karrooite (MgO<sub>5</sub>Ti<sub>2</sub>) | rev-vdW-DF2 | single-crystal elastic constant C33: 250 GPa | single-crystal elastic constant C44: 76.8 GPa | single-crystal elastic constant C66: 51.4 GPa
calcite-type CMgO<sub>3</sub> | r²SCAN0 | single-crystal elastic constant C33: 168 GPa | single-crystal elastic constant C44: 62.6 GPa | single-crystal elastic constant C66: 101 GPa [experimental value: C33 = 156 GPa (ultrasonic), C44 = 54.8 GPa (magnesite), C66 = 93 GPa (Brillouin scattering)]
Zr2InC MAX phase (space group P63/mmc) | LAK | single-crystal elastic constant C33: 223 GPa | single-crystal elastic constant C44: 76.1 GPa | single-crystal elastic constant C66: 97.1 GPa
AgBiBr<sub>6</sub>Cs<sub>2</sub> (space group Fm-3m) | vdW-DF3-opt2 | single-crystal elastic constant C33: 47.2 GPa | single-crystal elastic constant C44: 7.6 GPa | single-crystal elastic constant C66: 7.6 GPa [experimental value: C44 = 8.56 GPa (single crystal, inelastic X-ray scattering)]
cubic HgTe (space group F-43m) | revTPSS | single-crystal elastic constant C33: 47.2 GPa | single-crystal elastic constant C44: 19.3 GPa | single-crystal elastic constant C66: 19.3 GPa [experimental value: C44 = 21.23 GPa (single crystal, 298 K)]
CsCl-type BrCs | vdW-DF2 | single-crystal elastic constant C33: 29.5 GPa | single-crystal elastic constant C44: 7.3 GPa | single-crystal elastic constant C66: 7.3 GPa [experimental value: C44 = 7.6 GPa (single crystal, 298 K, adiabatic)]
rock-salt NaBr (space group Fm-3m) | HSEsol | single-crystal elastic constant C33: 46.4 GPa | single-crystal elastic constant C44: 10.1 GPa | single-crystal elastic constant C66: 10.1 GPa [experimental value: C44 = 9.7 GPa (rock-salt, single crystal, 293 K)]
cubic BAs (space group F-43m) | RPBE | single-crystal elastic constant C33: 258 GPa | single-crystal elastic constant C44: 140 GPa | single-crystal elastic constant C66: 140 GPa [experimental value: C44 = 149 GPa (zinc blende, single crystal, 300 K, picosecond ultrasonics with literature bulk modulus)]
HfO<sub>3</sub>Pb (space group Pbam) | r²SCAN+D4 | single-crystal elastic constant C33: 266 GPa | single-crystal elastic constant C44: 78.8 GPa | single-crystal elastic constant C66: 87.5 GPa
Be (space group P6<sub>3</sub>/mmc) | MS2 | single-crystal elastic constant C33: 378 GPa | single-crystal elastic constant C44: 182 GPa | single-crystal elastic constant C66: 153 GPa [experimental value: C33 = 336.4 GPa (single crystal, 298 K, adiabatic), C44 = 162.5 GPa (hcp, single crystal), C66 = 132.8 GPa (hexagonal, single crystal, 298 K)]
C15 ZrCr2 (space group Fd-3m) | vdW-DF3-opt2 | single-crystal elastic constant C33: 254 GPa | single-crystal elastic constant C44: 55.4 GPa | single-crystal elastic constant C66: 55.4 GPa
hexagonal close-packed Tb | PBE+D3 | single-crystal elastic constant C33: 85.9 GPa | single-crystal elastic constant C44: 22.4 GPa | single-crystal elastic constant C66: 25.6 GPa [experimental value: C33 = 74.4 GPa (single crystal), C44 = 21.8 GPa (single crystal)]
CdCr<sub>2</sub>Se<sub>4</sub> spinel | DFT-LDA | single-crystal elastic constant C33: 108 GPa | single-crystal elastic constant C44: 34.7 GPa | single-crystal elastic constant C66: 34.7 GPa
B<sub>4</sub>Re (space group P6<sub>3</sub>/mmc) | r²SCAN0 | single-crystal elastic constant C33: 1133 GPa | single-crystal elastic constant C44: 220 GPa | single-crystal elastic constant C66: 265 GPa
TmZn (space group Pm-3m) | optB88-vdW | single-crystal elastic constant C33: 96.2 GPa | single-crystal elastic constant C44: 45.3 GPa | single-crystal elastic constant C66: 45.3 GPa [experimental value: C44 = 52.2 GPa (300 K)]
NaCaB<sub>5</sub>O<sub>6</sub>(OH)<sub>6</sub>·5H<sub>2</sub>O (space group P-1) | r²SCAN+D3 | single-crystal elastic constant C33: 70.2 GPa | single-crystal elastic constant C44: 19.2 GPa | single-crystal elastic constant C66: 13.8 GPa
ZrSiS (space group P4/nmm) | MS2 | single-crystal elastic constant C33: 225 GPa | single-crystal elastic constant C44: 93.9 GPa | single-crystal elastic constant C66: 133 GPa
AlCaF<sub>6</sub>Li (LiCAF) | HSE06+D3 | single-crystal elastic constant C33: 115 GPa | single-crystal elastic constant C44: 54.5 GPa | single-crystal elastic constant C66: 40.1 GPa
brucite (H<sub>2</sub>MgO<sub>2</sub>) | LAK | single-crystal elastic constant C33: 69.5 GPa | single-crystal elastic constant C44: 28.2 GPa | single-crystal elastic constant C66: 63.1 GPa [experimental value: C33 = 46.3 GPa (brucite, trigonal, single crystal, 300 K, Brillouin scattering), C44 = 21.7 GPa (brucite, trigonal, single crystal, 300 K, Brillouin scattering)]
MnP-type NiSi (space group Pnma) | DFT (PBE) | single-crystal elastic constant C33: 230 GPa | single-crystal elastic constant C44: 106 GPa | single-crystal elastic constant C66: 126 GPa
wolframite InO<sub>4</sub>Ta | revPBE | single-crystal elastic constant C33: 272 GPa | single-crystal elastic constant C44: 70.7 GPa | single-crystal elastic constant C66: 54.3 GPa
NaBrO₃ (space group P2₁3, cubic) | revTPSS | single-crystal elastic constant C33: 48.6 GPa | single-crystal elastic constant C44: 14.6 GPa | single-crystal elastic constant C66: 14.6 GPa [experimental value: C44 = 15.1 GPa (298 K, ultrasonic pulse superposition)]
Cu (space group Fm-3m) | SCAN | single-crystal elastic constant C33: 200 GPa | single-crystal elastic constant C44: 91.9 GPa | single-crystal elastic constant C66: 91.9 GPa [experimental value: C44 = 75.3 GPa (fcc, single crystal, 298 K), C66 = 75.2 GPa (single crystal)]
GdPdBi (space group F-43m) | r²SCANh | single-crystal elastic constant C33: 142 GPa | single-crystal elastic constant C44: 43.2 GPa | single-crystal elastic constant C66: 43.2 GPa
modified-fluorite O<sub>2</sub>Ru | optB88-vdW | single-crystal elastic constant C33: 469 GPa | single-crystal elastic constant C44: 162 GPa | single-crystal elastic constant C66: 162 GPa [experimental value: C44 = 144 GPa (cubic Pa-3, Brillouin scattering)]
hcp Ti | HSEsol | single-crystal elastic constant C33: 233 GPa | single-crystal elastic constant C44: 73.9 GPa | single-crystal elastic constant C66: 71.7 GPa [experimental value: C33 = 180.7 GPa (single crystal, 300 K), C44 = 46.5 GPa (single crystal), C66 = 35 GPa (hcp)]
hcp Lu | HSE06 hybrid DFT | single-crystal elastic constant C33: 113 GPa | single-crystal elastic constant C44: 37.4 GPa | single-crystal elastic constant C66: 32.7 GPa [experimental value: C33 = 80.9 GPa (295 K, measured values compiled by Hearmon), C44 = 26.8 GPa (295 K, measured values compiled by Hearmon), C66 = 29.12 GPa (hcp, single crystal, 77.2 K)]
hcp Hf (space group P6<sub>3</sub>/mmc) | DFT (PBE) | single-crystal elastic constant C33: 195 GPa | single-crystal elastic constant C44: 53.3 GPa | single-crystal elastic constant C66: 55.8 GPa [experimental value: C33 = 204.4 GPa (single crystal), C44 = 55.7 GPa (hexagonal, single crystal, 293 K), C66 = 52 GPa (single crystal, 298 K)]
rhombohedral B<sub>4</sub>C | vdW-DF-cx | single-crystal elastic constant C33: 514 GPa | single-crystal elastic constant C44: 138 GPa | single-crystal elastic constant C66: 186 GPa
CoCO3 (space group R-3c) | revTPSS | single-crystal elastic constant C33: 149 GPa | single-crystal elastic constant C44: 53.1 GPa | single-crystal elastic constant C66: 71.1 GPa
211 MAX phase AlCTi<sub>2</sub> | PBE+D3 | single-crystal elastic constant C33: 295 GPa | single-crystal elastic constant C44: 122 GPa | single-crystal elastic constant C66: 128 GPa
CsCl-type AlFe | r2SCAN meta-GGA | single-crystal elastic constant C33: 271 GPa | single-crystal elastic constant C44: 108 GPa | single-crystal elastic constant C66: 146 GPa